Simulation summary

- Hf4ZnGaN2 (P-6m2): TPSS volume per atom 15 Å³ per atom
- RuPt2 (I4/mmm): MS0 volume per atom 14 Å³ per atom
- H2Pb2SOI2 (Cm): rVV10 volume per atom 25 Å³ per atom
- monoclinic Cu2GeS3 (Cc), +1% biaxial strain in the (010) plane: GGA-PBEsol volume per atom 18 Å³ per atom
- AlBN2 (P-4m2), -4.5% uniaxial strain along [100]: GGA-PBEsol volume per atom 8 Å³ per atom
- InAlGa2AsSb3 (Pm): LDA volume per atom 28 Å³ per atom
- MgGaAlSeSTe2 (P1): r²SCAN volume per atom 28 Å³ per atom
- CsO4I (I4_1/amd): LDA volume per atom 19 Å³ per atom [experimental value: CsO4I (Pnma): volume = 21.20 Å³/atom (diffraction)]
- Pd2PtIn3 (P-3m1): r²SCAN volume per atom 18 Å³ per atom
- Sc2NbGaC (P4/mmm): BEEF-vdW volume per atom 17 Å³ per atom
- Cd2HgS2Te (Cm): LDA volume per atom 27 Å³ per atom
- Na2ZnSiS2Se2 (Fmm2), -1.2% biaxial strain in the (010) plane: PET-OMAD-S (machine-learned potential) volume per atom 24 Å³ per atom
- BaSrCuAs2 (Cmc2_1): HSE06 (remark: doubtful: this method may have relaxed the cell to another structure than the given one) volume per atom 29 Å³ per atom
- CSi4 (C2/m): LDA volume per atom 15 Å³ per atom
- YPd (Cmcm), -2.4% uniaxial strain along [010]: HSE06 volume per atom 22 Å³ per atom
- WPd3 (I4/mmm): r2SCAN+SOC volume per atom 15 Å³ per atom
- LuH2O2Cl (P2_1/m): GGA-PBEsol volume per atom 11 Å³ per atom [experimental value: volume = 11.46 Å³/atom (140 K, diffraction)]
- delta-Pd2Al3 (P-3m1), at 1.5 GPa: r²SCAN volume per atom 16 Å³ per atom
- AuAg4 (I4/m), at 10 GPa: GGA-PBEsol volume per atom 16 Å³ per atom
- MoSi (P4/nmm): PET-OMAD-S (machine-learned potential) volume per atom 14 Å³ per atom
- Al4N3P (Cm): HSE06 volume per atom 13 Å³ per atom
- CdSb2 (P4_32_12): r²SCAN volume per atom 36 Å³ per atom
- KClF2 (C2/m): PET-MAD-S 1.6 (machine-learned potential) volume per atom 21 Å³ per atom
- NaCd2InSeS3 (Cm): HSE06 volume per atom 27 Å³ per atom